DFT results

compound, space group, system, experiment, method, remark, result
Ag₂CuGeS₄, I4̄, -, -, r2SCAN+rVV10, doubtful: it includes the strain energy of another functional's geometry, formation energy -0.3 eV/atom
sodium lithium vanadium oxide (NaLi₂VO₄), I4̄2m, -, -, DFT-HSE06, -, theoretical smallest direct gap 5.550 eV
SrMgIn2, Fm-3m, -, -, DFT-r2SCAN, -, volume 28 Å³/atom
KCuH2, I-42d, -, -, DFT-HSE06, -, lowest optical phonon at the zone centre (negative if imaginary) 92.25 cm⁻¹
chalcopyrite ZnSnP2, I-42d, +1.5% uniaxial strain along [110], "unstrained ZnSnP2 (I-42d): thermal conductivity 4.2 W/(m K) (polycrystal, 300 K, flash thermal diffusivity)", DFT-PBEsol, -, lowest optical phonon at the zone centre (negative if imaginary) 80.25 cm⁻¹; mean lattice thermal conductivity at 300 K 37.18 W/(m K); lattice thermal conductivity across the c axis at 300 K 36.45 W/(m K); lattice thermal conductivity along the c axis at 300 K 38.64 W/(m K); mean lattice thermal conductivity at 300 K with a single isotope of each element 42.70 W/(m K)
intermetallic HfIr₂Ga, I4/mmm, -, -, DFT-r2SCAN, without LO-TO splitting, highest zone-center phonon frequency 197 cm-1
intermetallic Sc₃Ni₂Zn, P4/mmm, +2.4% biaxial strain in the (100) plane, -, DFT-r2SCAN, without LO-TO splitting, highest zone-center phonon frequency 262 cm-1
LaPd4Au, Cmmm, -, -, DFT-r2SCAN, -, density 11.14 g/cm³; mean distance to the nearest neighbour 2.762 Å; lattice constant a 5.359 Å; lattice constant b 9.378 Å; lattice constant c 4.519 Å; mean distance from the Au site to its 8 nearest neighbours 2.742 Å
zinc sulfide (ZnS), P6₃mc, "+3% biaxial strain in the (0001) plane, other dimensions held", -, r2SCAN+D3(BJ), -, "energy relative to the unstrained cell 19.87 meV/atom; mean in-plane stress, positive in tension 5.160 GPa"
lead zinc mercury sulfide (PbZnHg₂S₄), I4̄2m, -, -, DFT-r2SCAN, -, static dielectric constant 17
lanthanum gold selenide (LaAuSe₂), Pnnm, -, -, DFT-r2SCAN, -, lowest optical phonon at the zone centre (negative if imaginary) 20.36 cm⁻¹
cesium vanadium selenide (CsVSe₃), C222₁, -, -, DFT-PBEsol, -, theoretical band gap 0.0 eV
AsBi₂Ga₄Sb, P3m1, -, -, r2SCAN+SOC, doubtful: so small a gap may close between the k-points, theoretical band gap 0.0 eV
LaLiSTe, R3̄m, +1.5% biaxial strain in the (10-10) plane, -, DFT-PBEsol, without LO-TO splitting, highest zone-center phonon frequency 299 cm-1
Li₃NbSe₃Te, R3m, -, -, PET-OMAD-S (machine-learned potential), -, volume 31 Å³/atom
barium manganese oxide (BaMnO₂), Cmcm, on the lattice of BaCuO2, -, DFT-PBEsol, -, density of states within about 0.2 eV of the Fermi level 0.283 states/eV per atom; spin polarisation near the Fermi level -36.79 %; largest spin moment on one atom 3.027 μB